Simulation summary

Formula & Symmetry & Case & Functional & Remark & Result & experiment \\
\hline
SiGe:Ga (14% Ge, N_Ga = 10^19.4 cm⁻³, T$_{growth}$ = 800 °C) & - & - & our DFT code (r2SCAN) & - & log10 of the hole concentration in cm⁻³ 19.40; acceptor ionization energy E$_A$ 0.0354 eV; supersaturation Δμ -0.288 eV & - \\
BaAuSn3 & I4mm & - & GGA-PBE & - & V/N 29.4 Å³ per atom & volume 27.75 Å³/atom (293 K, diffraction) \\
crystal of GaAs grown at anion share 0.7 and a temperature of 900 °C, with beryllium doping of 10^20.5 per cm³ & - & - & our DFT code (r2SCAN) & - & log10 of the hole concentration in cm⁻³ 20.50; acceptor ionization energy E$_A$ 0.0202 eV; log₁₀(solubility/cm⁻³) 20.64; supersaturation Δμ -0.0921 eV & - \\
ThLa$_2$Te$_3$ & I4/mmm, no. 139 & - & r2SCAN+rVV10 & - & ΔE$_f$ -1.61 eV/atom & - \\
RhGeP & Pmn2$_1$, no. 31 & - & r²SCAN & - & net magnetic moment μ 0.00 μB/atom & - \\
Ac$_3$SbSe$_3$ & Pnma, no. 62 & - & r2SCAN+rVV10 & - & net magnetic moment μ 0.00 μB/atom & - \\
Sc$_4$LuN$_5$ & R-3m, no. 166 & - & r²SCAN & - & ρ 6.00 g/cc; energy relative to the most stable decomposition products 15 meV per atom; atomisation energy per atom 6.58 eV/atom & - \\
Pd/Ru/Pt(111) at +2% strain & - & - & VASP (RPBE) & - & mean d-band energy -1.98 eV; min. ΔE$_{ex}$ with the 2nd layer 0.36 eV; energy of adsorbed OH above the scaling-relation value -0.28 eV; ORR overpotential 1.06 V & - \\
crystal of CuI grown at anion share 0.75 and a temperature of 250 °C, with oxygen doping of 10^16.5 per cm³ & - & - & VASP (PBEsol with hybrid band edges) & - & log10 of the hole concentration in cm⁻³ 18.82; log₁₀(compensating charge density/cm⁻³) 17.28; log₁₀(solubility/cm⁻³) 19.16; supersaturation Δμ -0.366 eV & - \\
NbICl & F-43m, no. 216 & (100) face & HSE06, with the vacuum from r2SCAN+rVV10 & - & ionisation potential at the HSE06 level 4.68 eV; EA (HSE06, most stable surface) 2.48 eV & - \\
MgBa$_2$Ge$_2$ & P4/mbm, no. 127 & - & r²SCAN & - & DOS(E$_F$) 0.647 per eV per atom & - \\
PbICl & P-3m1 & - & r2SCAN+rVV10 & - & ΔE$_f$ -1.05 eV/atom & - \\
Ac2Ru2Al & Cmce & - & r²SCAN & - & net magnetic moment μ 0.00 μB/atom & - \\
Al$_6$SmLa$_2$ & P6/mmm, no. 191 & - & r²SCAN & 4f moments left out & net magnetic moment μ 0.00 μB/atom & - \\
ZnBeTe2 & Pmn21 & - & HSE & - & calculated band gap 2.63 eV & - \\
2H-C (10 µm thick, doping 1e16 cm⁻³) & - & - & VASP (PBE) & - & breakdown voltage 2140 V; maximum electric field at breakdown 3.74 MV/cm; E(α$_n$ = 10⁴ cm⁻¹) 7.47 MV/cm & - \\